DFT results

MnCoNi6 (P4/mmm), -0.8% biaxial strain in the (001) plane / AM05 / magnetic moment: 1.09 Bohr magnetons per atom
Ca2CuO2Br2, sheet, +2.4% biaxial strain in its plane / DFT (PBEsol) / work function: 5.64 eV
tetragonal CoCuIn2 (P4/mmm, #123) / SevenNet-l3i5 (machine-learned potential) (remark: not the ground state; doubtful: it relaxed to a cell whose proportions differ from the given one's by over 8%; without LO-TO splitting) / highest optical phonon frequency at Γ: 163 cm-1
tetragonal HfSiS (P4/nmm, #129), at 6 GPa / DFT (PBEsol) (remark: without LO-TO splitting) / highest optical phonon frequency at Γ: 404 cm-1
MnOF (Pnma), -1.5% biaxial strain in the (100) plane / LDA+U / highest spin magnetic moment among all atomic sites: 3.812 μ_B
tetragonal GaNbO4 (P-4m2, #115) / DFT-LDA / hole effective mass (harmonic mean over directions): 1.101 m_0
trigonal LaLuO3 (P3m1, #156), constrained to the LaScO3 lattice / DFT (PBEsol) / c33: 190.1 GPa / c44: 86.89 GPa / Poisson's ratio (Voigt–Reuss–Hill average): 0.371 / isotropic aggregate V_P: 5.164 km s⁻¹ / transverse sound velocity v_t of the polycrystalline aggregate: 2.338 km s⁻¹ / elastic-constant Debye temperature T_D: 329.1 K
rhombohedral ScLaBiRuO6 (R3, #146) / CHGNet 0.3.0 (machine-learned potential) / B_0: 112 GPa
cubic FeCo (Pm-3m, #221), constrained to the BeCo lattice / r2SCAN meta-GGA / magnetic moment: 2.24 Bohr magnetons per atom; vs measured: unstrained FeCo (phase not stated): saturation moment per atom = 2.4 μB (293 K)
orthorhombic NbMnB (Fmmm, #69) / r2SCAN meta-GGA / magnetic moment: 0.73 Bohr magnetons per atom
ZrSSe, 2D slab / WC / conduction band minimum below the vacuum level: 5.31 eV
In3P2As (P3m1) / MACE-MPA-0 (machine-learned potential) / c44: 22.00 GPa
cubic V2Ni (Fm-3m, #225), at 12 GPa / DFT-LDA / mean atomic volume: 12.8 Å³ per atom
orthorhombic In2BiBr (Imm2, #44), under biaxial strain of +2.25% in the (001) plane, other dimensions fixed / DFT (PBEsol) / DOS within ~0.2 eV of E_F: 0.340 states/eV per atom / average Fermi velocity: 6.331 10⁵ m/s / strain energy: 8.947 meV atom⁻¹ / direction-averaged in-plane stress σ_ip (positive for tension): 1.918 GPa
hexagonal Sn6SiO8 (P63mc, #186) / DFT (PBEsol) / mean atomic volume: 17.9 Å³ per atom; vs measured: volume = 18.77 Å³/atom (diffraction)
orthorhombic Hf2Ni3Si4 (Cmce, #64), +3% isotropic strain within the (001) plane / optB88-vdW / DOS within ~0.4 eV of E_F: 0.434 states/eV per atom / strain energy: 21.58 meV atom⁻¹ / direction-averaged in-plane stress σ_ip (positive for tension): 7.875 GPa
ZnO, 2D slab / HSE06@PBE / calculated electronic band gap: 2.72 eV
tetragonal W2MoPd3Si3 (I4mm, #107) / PET-MAD-S 1.6 (machine-learned potential) (remark: doubtful: it relaxed to a cell whose proportions differ from the given one's by over 8%; without LO-TO splitting) / highest optical phonon frequency at Γ: 404 cm-1
hexagonal ThIrPb (P-62m, #189) / r2SCAN meta-GGA / mean atomic volume: 23.6 Å³ per atom
marcasite-type RuAs2 (Pnnm) / DFT (PBE) / lowest Γ-point phonon frequency excluding acoustic modes (imaginary reported as negative): 124.8 cm-1
Sr2CrPbO6 (Fm-3m) / r2SCAN meta-GGA / calculated electronic band gap: 0.00 eV
orthorhombic Fe3C (Pnma, #62), -0.75% isotropic strain within the (100) plane / DFT (PBEsol) (remark: doubtful) / DOS within ~0.4 eV of E_F: 0.911 states/eV per atom / direction-averaged in-plane stress σ_ip (positive for tension): -3.221 GPa
rhombohedral PbSiSb2 (R3m, #160) / rev-vdW-DF2 / calculated electronic band gap: 0.00 eV
Au4In3Sn (Pmm2) / PET-OMat-S (machine-learned potential) / mean atomic volume: 22.0 Å³ per atom